Task: estimate the MACE-MPA-0 (machine-learned potential) result for Al4BN4As [R3m].
Answer: Voigt–Reuss–Hill shear modulus 29.93 GPa, Young's modulus (Voigt–Reuss–Hill average) 83.50 GPa, C11 263.7 GPa, C12 141.0 GPa, C13 32.15 GPa and C33 268.8 GPa

Task: estimate the DFT-PBEsol result for Mn8Zn [I4/mmm].
Answer: ρ 8.598 g/cm³, nearest-neighbor distance averaged over all atoms 2.347 Å, unit-cell parameter a 8.433 Å, c-axis lattice parameter 2.742 Å and mean distance d_avg of the 14 nearest atoms from the Mn site 2.572 Å

Task: estimate the r2SCAN+rVV10 result for CaGeCl4 [C2/m] (lattice parameters set to CaSnCl4 values).
Answer: calculated E_gap 3.16 eV

Q: What does DFT-PBEsol give for 15R-ZnS [R3m] (+0.75% uniaxial strain along [0001])?
A: The V/N is 19.3 Å^3/atom.
Experiment gives unstrained ZnS (15-layer polytype, R3m) a volume of 19.85 Å³/atom (diffraction).

Q: What does r2SCAN+D3(BJ) give for MgGe2ZnO4 [Pmm2]?
A: The calculated lowest direct bandgap is 0.839 eV.

Task: estimate the SevenNet-0 (machine-learned potential) result for PbRhF6 [R-3m].
Answer: C11 65.59 GPa, C12 62.07 GPa, C13 37.80 GPa, C33 92.80 GPa and C44 3.89 GPa

Task: estimate the SevenNet-l3i5 (machine-learned potential) result for CsY2Br7 [Cmmm].
Answer: Voigt–Reuss–Hill shear modulus 10.75 GPa, Young's modulus (Voigt–Reuss–Hill average) 27.99 GPa, isotropic Poisson ratio (VRH) 0.302, longitudinal wave velocity of the polycrystalline aggregate 3.138 km/s, speed of sound (shear waves, polycrystal) 1.672 km/s and Debye temperature from elastic constants 166.1 K

Task: estimate the vdW-DF-cx result for NaCu3ZrSe2S2 [Cmm2].
Answer: V/N 21.7 Å^3/atom